Computed values

- CdZrF6 [R-3]: CHGNet 0.3.0 (machine-learned potential) (remark: doubtful: the cell is unstable against strain in DFT) elastic constant C44 18.15 GPa, νH 0.057, longitudinal wave velocity of the polycrystalline aggregate 2.337 km s⁻¹, transverse sound velocity vt of the polycrystalline aggregate 1.601 km s⁻¹, Debye temperature (elastic) 195.7 K
- Pb4Nb2O9 [P63/m]: SevenNet-l3i5 (machine-learned potential) elastic constant C44 7.77 GPa, νH 0.415, longitudinal wave velocity of the polycrystalline aggregate 3.624 km s⁻¹, transverse sound velocity vt of the polycrystalline aggregate 1.383 km s⁻¹, Debye temperature (elastic) 182.5 K
- SnTiSe [#129]: DFT (PBEsol) elastic constant C44 26.71 GPa, νH 0.300, longitudinal wave velocity of the polycrystalline aggregate 4.816 km s⁻¹, transverse sound velocity vt of the polycrystalline aggregate 2.575 km s⁻¹, Debye temperature (elastic) 317.0 K
- Hf5Se4 [#87]: SevenNet-l3i5 (machine-learned potential) elastic constant C44 42.37 GPa, νH 0.311, longitudinal wave velocity of the polycrystalline aggregate 3.542 km s⁻¹, transverse sound velocity vt of the polycrystalline aggregate 1.856 km s⁻¹, Debye temperature (elastic) 221.0 K
- fcc Rh: DFT (PBEsol) elastic constant C44 212.1 GPa, transverse sound velocity vt of the polycrystalline aggregate 3.713 km s⁻¹, Debye temperature (elastic) 515.7 K [measured: C44 184.1 GPa (single crystal, 300 K), transverse speed of sound 3.64 km/s (polycrystal), Debye temperature 480 K (low-temperature value)]
- Cd2ZnTi [#123]: SevenNet-l3i5 (machine-learned potential) elastic constant C44 33.87 GPa, νH 0.357
- ZnHg2CdTe4 [#82]: SevenNet-l3i5 (machine-learned potential) elastic constant C44 20.25 GPa, νH 0.332, longitudinal wave velocity of the polycrystalline aggregate 2.886 km s⁻¹, transverse sound velocity vt of the polycrystalline aggregate 1.447 km s⁻¹, Debye temperature (elastic) 148.0 K
- Au4MnNb5 [#123]: PET-OMat-S (machine-learned potential) elastic constant C44 57.35 GPa, νH 0.370, longitudinal wave velocity of the polycrystalline aggregate 4.403 km s⁻¹, transverse sound velocity vt of the polycrystalline aggregate 2.002 km s⁻¹, Debye temperature (elastic) 260.5 K
- GaZn2Ca [#166], on the lattice of CaCu2Ga: PET-OMAD-S (machine-learned potential) elastic constant C44 30.51 GPa, νH 0.269, longitudinal wave velocity of the polycrystalline aggregate 4.595 km s⁻¹, transverse sound velocity vt of the polycrystalline aggregate 2.584 km s⁻¹, Debye temperature (elastic) 324.1 K
- Nb3Si5C8 [#156]: PET-OMAD-S (machine-learned potential) elastic constant C44 29.31 GPa, νH 0.344, longitudinal wave velocity of the polycrystalline aggregate 7.974 km s⁻¹, transverse sound velocity vt of the polycrystalline aggregate 3.892 km s⁻¹, Debye temperature (elastic) 572.7 K
- SnCrCs4Br12 [#166]: MACE-MPA-0 (machine-learned potential) elastic constant C44 4.62 GPa, νH 0.253, longitudinal wave velocity of the polycrystalline aggregate 1.892 km s⁻¹, transverse sound velocity vt of the polycrystalline aggregate 1.088 km s⁻¹, Debye temperature (elastic) 106.5 K
- TlLaSeTe [#187], on the lattice of YTlSeTe: PET-OMat-S (machine-learned potential) elastic constant C44 24.72 GPa, νH 0.318, longitudinal wave velocity of the polycrystalline aggregate 3.207 km s⁻¹, transverse sound velocity vt of the polycrystalline aggregate 1.658 km s⁻¹, Debye temperature (elastic) 173.5 K
- ordered Zr0.8Ti0.2In [#123]: SevenNet-0 (machine-learned potential) elastic constant C44 44.41 GPa, νH 0.398, longitudinal wave velocity of the polycrystalline aggregate 4.002 km s⁻¹, transverse sound velocity vt of the polycrystalline aggregate 1.647 km s⁻¹, Debye temperature (elastic) 199.2 K
- Pt2NpGe2 [#139]: DFT (PBEsol) (remark: not the ground state) elastic constant C44 55.78 GPa, max. atomic spin moment ms 3.610 Bohr magnetons
- ordered Cd0.25Hg0.75S [#160]: PET-MAD-S 1.6+D3(BJ) (machine-learned potential) elastic constant C44 9.10 GPa, νH 0.411, longitudinal wave velocity of the polycrystalline aggregate 3.258 km s⁻¹, transverse sound velocity vt of the polycrystalline aggregate 1.264 km s⁻¹, Debye temperature (elastic) 144.9 K
- Ni3RuGeSi3 [#146]: MACE-MPA-0 (machine-learned potential) elastic constant C44 69.26 GPa, νH 0.336, longitudinal wave velocity of the polycrystalline aggregate 6.016 km s⁻¹, transverse sound velocity vt of the polycrystalline aggregate 2.992 km s⁻¹, Debye temperature (elastic) 435.4 K